InCu5Sn2 [Pmm2] by r²SCAN => average DOS within approximately ±0.2 eV of the Fermi level 0.279 states/eV per atom
wurtz-stannite Cu2CdSiS4, (010) in-plane biaxial strain of -0.75% by r²SCAN => energy difference ΔE with respect to the unstrained lattice 1.071 meV atom⁻¹, mean biaxial stress (tension positive) -1.071 GPa
hexagonal LaNiAl [P-62m], (0001) in-plane biaxial strain of +1.6% by r²SCAN => average DOS within approximately ±0.2 eV of the Fermi level 0.742 states/eV per atom, energy difference ΔE with respect to the unstrained lattice 2.520 meV atom⁻¹, mean biaxial stress (tension positive) 1.108 GPa
monoclinic CaCdNb4O12 [C2/m] by PBEsol => calculated minimum direct energy gap 3.303 eV
rhombohedral YCo2NiGa4 [R-3m] by HSE03 => volume 14.9 Å3/atom
trigonal Ge2Ga2S5 [P-3m1], (0001) in-plane biaxial strain of -2.4% by HSE06 => calculated energy gap 0.00 eV
hexagonal Mn4GeC2As [P-6m2] by HSEsol => net magnetization 1.54 μ_B/atom
orthorhombic Rb4ZrTiP4 [I222] by PET-OMat-S (machine-learned potential) => heat of formation -0.67 eV atom⁻¹
cubic TaInF3 [Pm-3m] by PBEsol (remark: doubtful: a missing or small moment may come from starting with too little spin, or none) => average DOS within approximately ±0.4 eV of the Fermi level 1.023 states/eV per atom
cubic Ca2FeMoO6 [Fm-3m] by WC => net magnetization 0.11 μ_B/atom; vs experiment: Ca2FeMoO6 (monoclinic double perovskite, P21/c): saturation moment per atom = 0.37 μB (ceramic, SQUID magnetometry)
Y3IrAl3SnGe [P-6], +0.75% uniaxial strain along [11-20] by r²SCAN => volume 20.8 Å3/atom
hexagonal CsNiBr3 [P63/mmc] by HSE06 => largest atomic spin magnetic moment 1.611 μB